First-principles data

antimony telluride iodide (C2/m) | PBEsol | cell volume per atom 34.4 Å³/atom [experimental value: volume = 34.63 Å³/atom (diffraction)]
Hg3AsS4Cl (P63mc) | HSE06 | calculated band gap 2.43 eV [experimental value: optical gap = 2.41 eV (taken as an indirect gap, at room temperature, from a Tauc plot of absorption, on a single crystal)]